Task: estimate the PBEsol result for BiTe (Fm3̄m).
Answer: E_f -0.07 eV atom⁻¹
Experiment gives BiTe (P-3m1) a formation enthalpy of -34 kJ/mol (298 K, EMF of concentration cells).

Q: What does MACE-MPA-0 (machine-learned potential) give for marcasite-type OsP₂ (Pnnm) (+1% uniaxial strain parallel to [100])?
A: The elastic strain energy is 1.330 meV/atom and the σ_uniaxial (tensile > 0) is 2.871 GPa.

Task: estimate the PBE result for FeS₄Sb (Cmmm) (remark: doubtful: the average over energy may be far from the value at the Fermi level itself, and can even change the other way).
Answer: DOS within ~0.4 eV of EF 0.661 states/eV per atom

Task: estimate the LDA result for MgCaCl2Br2 (Cm).
Answer: direction-averaged hole mass mh (harmonic mean) 0.916 m0